- LaSbS2Br2 [No. 14], geometry: r2SCAN-rVV10: PBE0 calculated minimum direct energy gap 3.73 eV
- monoclinic GeP [C2/m], on the r2SCAN+rVV10 structure: CAM-B3LYP calculated minimum direct energy gap 3.84 eV; vs experimental value: band gap = 0.9 eV
- PbAlO(BO3) [No. 62]: HSE06, corrected for spin-orbit coupling calculated minimum direct energy gap 4.06 eV
- bixbyite La2O3: HSE06+D3 calculated minimum direct energy gap 5.15 eV; vs experimental value: La2O3 (C-form, Ia-3): optical gap = 5.6 eV (film, onset of strong absorption, UV absorption edge)
- Na2Ga2GeS6 [No. 43], r²SCAN-relaxed geometry: G0W0@r²SCAN calculated minimum direct energy gap 4.56 eV; vs experimental value: band gap = 3.29 eV (orthorhombic)
- KEuSiS4 [No. 4]: HSEsol calculated minimum direct energy gap 1.11 eV; vs experimental value: band gap = 1.72 eV
- Na2Ti6O13 [No. 12]: HSE06+D3 calculated minimum direct energy gap 4.77 eV; vs experimental value: band gap = 3.5 eV (powder)
- modified-fluorite RuO2: B3LYP calculated minimum direct energy gap 1.57 eV
- zinc-blende ZnS [F-43m]: DFT (r2SCAN) calculated minimum direct energy gap 2.69 eV; vs experimental value: band gap = 3.54 eV (sphalerite, 298 K)
- Cs2AgBiBr6 double perovskite, geometry: r2SCAN-rVV10: G0W0@PBE calculated minimum direct energy gap 3.63 eV; vs experimental value: Cs2AgBiBr6 (Fm-3m): smallest direct gap = 2.5 eV (film, optical absorption)
- NaV2O5 [Pmmn]: HSEsol calculated minimum direct energy gap 1.58 eV; vs experimental value: optical gap = 0.9 eV (single crystal, 300 K, ellipsometry)
- AlVTe2O8 [No. 14], geometry: r2SCAN-rVV10: DD-r²SCANH with spin-orbit coupling calculated minimum direct energy gap 4.70 eV; vs experimental value: band gap = 2.9 eV (UV-vis diffuse reflectance)
- Na2Te [Fm-3m], on the r2SCAN+rVV10 structure: an optimally tuned hybrid with spin-orbit coupling calculated minimum direct energy gap 3.95 eV
- KEuPSe4 [No. 11], geometry: r2SCAN-rVV10: B3LYP calculated minimum direct energy gap 1.76 eV; vs experimental value: optical gap = 1.88 eV (at an unstated temperature)
- rock-salt SrO [No. 225], r²SCAN-relaxed geometry: evGW0 calculated minimum direct energy gap 6.02 eV; vs experimental value: smallest direct gap = 5.79 eV (NaCl type, single crystal, 2 K, direct gap at X point)
- double perovskite Ba2GdNbO6 [No. 87]: HSE06+D3 calculated minimum direct energy gap 4.68 eV
- K2CuNbS4 [No. 70]: HSE06+D3 calculated minimum direct energy gap 3.21 eV
- Rb(H2SeO3)(HSeO3) [No. 19], r²SCAN-relaxed geometry: G0W0@r²SCAN, plus r²SCAN's shift by spin-orbit coupling calculated minimum direct energy gap 7.23 eV; vs experimental value: optical gap = 4.84 eV (single crystal, 293 K, optical absorption edge)
- scheelite SrWO4 [No. 88], r²SCAN-relaxed geometry: hybrid DFT (HSE06) calculated minimum direct energy gap 6.07 eV
- CuHg(SeO3)2 [No. 14], r²SCAN-relaxed geometry: r²SCANh calculated minimum direct energy gap 3.18 eV
- SbSeI [No. 62]: hybrid DFT (HSE06) calculated minimum direct energy gap 2.12 eV
- 3C-AlN: r²SCAN-L calculated minimum direct energy gap 4.56 eV; vs experimental value: AlN (F-43m): smallest direct gap = 5.93 eV (film, spectroscopic ellipsometry)
- antifluorite Na2S: hybrid DFT (HSE06) calculated minimum direct energy gap 3.51 eV
- AlSb [F-43m], on the r2SCAN+rVV10 structure: G0W0@r²SCAN, plus r²SCAN's shift by spin-orbit coupling calculated minimum direct energy gap 2.32 eV; vs experimental value: smallest direct gap = 2.3 eV (zincblende, 0 K, at zone centre)